First-principles data

According to r2SCAN0, cubic scandium sesquioxide has a computed electronic band gap of 6.88 eV. Measurements on it find a band gap of 5.9 eV (single crystal).
At the r2SCAN's bands fitted to HSE06's (without spin-orbit coupling) level, monoclinic mercury cadmium sulfide (HgCd2S3) [Cc] (temperature: 300, bands: hse06, carriers: electrons, doping: 18) shows an Eg (HSE06) of the input bands of 1.49 eV.
According to HSE, orthorhombic copper zinc indium sulfide (Cu2ZnIn2S5) [C222_1] has a computed smallest direct gap of 1.53 eV, a computed band gap including spin-orbit coupling of 1.52 eV, a calculated density of 4.56 g/cm³ and an E_hull (compound itself excluded from the hull) of 2 meV/atom.
According to r²SCAN, the (11-23) facet of rhombohedral tantalum iron germanide (Ta2Fe3Ge) [R-3m] has a surface energy per unit area of 2.60 J m⁻².
According to r²SCAN, trigonal potassium hafnium telluride (KHf3Te6) [P-3m1] has a bulk modulus B of 24 GPa.
According to r2SCAN+rVV10, with independent particles, Ge5SbTe7 [Cm] has an extinction coefficient κ of the film at a wavelength of 248 nm of 2.37 and a 248 nm refractive index (RI) of the film of 0.91.
At the r2SCAN+U level, Ba2MgCoV2F14 [C2/c] shows a volume per atom of 13.2 Å3/atom.
According to r²SCAN, tetragonal Zr4AgIn3 intermetallic [I4/mmm] has a volume per atom of 21.4 Å3/atom.
According to r²SCAN, the Cr2AlB2 MAB phase(061) surface has a surface energy per unit area of 2.43 J m⁻².
At the r²SCAN level, the (01-12) surface of Mg2Pd3Sb [P-3m1] shows a surface energy per unit area of 0.94 J m⁻².
According to r²SCAN, rhombohedral lanthanum gold oxide (LaAuO2) [R-3m] has a heat of formation of -2.37 eV atom⁻¹.
According to r²SCAN, the inverse perovskite Sc3InC(310) surface has a workfunction of 3.18 eV.
According to r²SCAN, rhombohedral cadmium zinc oxide (Cd4ZnO5) [R3m] has a bulk modulus B of 111 GPa.
According to r²SCAN, anti-K2NiF4-type K4OBr2 has a volume per atom of 31.2 Å3/atom. In the lab, K4OBr2 (I4/mmm) shows a volume of 31.25 Å³/atom (diffraction).
According to GGA-PBEsol, orthorhombic tetraindium tritelluride [Pnnm] has a volume per atom of 31.1 Å3/atom. Experimentally, it has a volume of 31.62 Å³/atom (diffraction).
At the r2SCAN+rVV10 level, tetragonal scandium rhodium phosphide (Sc2Rh5P2) [P4/mmm] shows a shear modulus μ of 95 GPa and a modulus of elasticity of 245 GPa.
At the HSEsol level, tetragonal magnesium aluminum tin arsenide (MgAl2SnAs4) [I-42m] shows a volume per atom of 24.6 Å3/atom.
According to r2SCAN+rVV10, orthorhombic potassium manganese selenide (K2MnSe2) [Ibam] has a net spin moment of 0.00 μB per atom.
According to AMSET without the carriers' screening of phonons (r2SCAN's bands fitted to HSE06's, with spin-orbit coupling), trigonal SrPdTeO6 [P-31c] (temperature: 600, bands: hse06, carriers: electrons, doping: 19) has a μe (AMSET, 600 K) of 1 cm2/V·s, an electron drift mobility along the second-best axis at T = 600 K from AMSET of 1 cm2/V·s, a ratio of POP to total scattering rate for electrons in the pristine crystal at T = 600 K of 92 %, a Fröhlich scattering rate for electrons in the pristine material at 600 K of 760.2 per ps, an AMSET carrier mobility at an n-type doping level of 10¹⁹ cm⁻³ and T = 600 K of 0.0 cm2/V·s and an electrical conductivity at an electron concentration of 10¹⁹ cm⁻³ and 600 K (AMSET) of 1 S/cm.
According to r2SCAN+rVV10, the monoclinic Sn2OF5(001) surface [C2/m] has a surface energy per unit area of 0.39 J m⁻².
According to HSE06 with spin-orbit coupling where it matters, at 300 K, trigonal K2SnP2S6 [P-3] has a hole density-of-states effective mass (HSE06) of 3.20 m0 and a HSE06 electron DOS mass of 0.36 m0.
According to r2SCANh, tetragonal Zn2SiS4 [I-42m] has an electronic contribution to the dielectric constant of 4.92, a lowest optical phonon frequency at Γ of 103 cm^-1 and a maximum zone-center phonon frequency with LO-TO splitting of 567 cm^-1.
According to r2SCAN+rVV10, trigonal Hg2Tl7 intermetallic [P-3m1] has a calculated density of 11.90 g/cm³, an E_hull (compound itself excluded from the hull) of 5 meV/atom, a cohesion energy of 1.98 eV atom⁻¹ and a D(EF) of 0.38 per eV per atom.
According to G0W0 with spin-orbit coupling, zinc-blende GeSi [F-43m] has a computed electronic band gap of 1.19 eV. Experimentally, Si0.5Ge0.5 (alloy, amorphous) has an optical gap of 1.43 eV (film, hydrogenated a-Si,Ge:H, about 50 at.% Ge, magnetron sputtered, Tauc plot).
According to r²SCAN, the (112) surface of Mg(SCN)2 [C2/m] has a surface energy per unit area of 0.11 J m⁻².
According to HSE06+D3, orthorhombic lead tin sulfide (PbSnS3) [Pnma] has a heat of formation of -0.57 eV atom⁻¹.
According to G0W0 with spin-orbit coupling, BiMg2InN4 [Pmn21] has a computed electronic band gap of 1.44 eV.
According to DFT-LDA, the (110) surface of Ti6IrGa [Pm-3] has a surface energy per unit area of 2.35 J m⁻².
At the Boltzmann equation in PET-MAD, on a structure that the potential relaxed and DFT didn't level, monoclinic AgCdInPo3 [Cm] (temperature: 300) shows a mean relative phonon linewidth at 300 K (BTE, machine-learning potential) of 2.90 %, a ratio of coherences' conductivity κC to total lattice thermal conductivity at 300 K (Boltzmann equation, machine-learned force field) of 2.00 %, a four-phonon scattering rate normalized to the total rate for heat-carrying phonons at 300 K (BTE with MLP force constants) of 31.0 % and a thermal-conductivity-weighted median phonon mean free path at 300 K from the BTE with a machine-learning interatomic potential of 61.1 nm.
At the r2SCAN+rVV10 level, monoclinic CaZnSiO4·H2O [Cc] shows a calculated density of 3.39 g/cm³, an E_hull (compound itself excluded from the hull) of -9 meV/atom and a cohesion energy of 5.09 eV atom⁻¹. In the lab, it shows a density of 3.33 g/cm³ (clinohedrite).
At the an independent-particle absorption spectrum (r2SCAN, shifted to HSE06's gap) level, hexagonal YGaO3 [P63cm] (gap: HSE06, wavelength: 589, thickness: 500) shows a computed absorption onset relative to the band gap of 0.24 eV, a 589 nm refractive index of 1.94 and a refractive-index anisotropy at 589 nm of 0.007.
At the PBEsol, with HSE06's band energies level, rhombohedral scandium indium oxide (ScInO3) [R-3] shows a hole transport lifetime τtr of 8 fs, a μp ∥ c (uniaxial crystal) of 7 cm2/V·s, a hole mobility along the highest-mobility axis (full matrix elements) of 7 cm2/V·s, a magnitude of the Seebeck coefficient at a hole concentration of 10¹⁸ cm⁻³ in that model of 710 uV/K, a HSE06 valence-band density-of-states mass of 8.35 m0 and an electron mobility perpendicular to the c axis in a tetragonal, trigonal or hexagonal crystal of 160 cm2/V·s.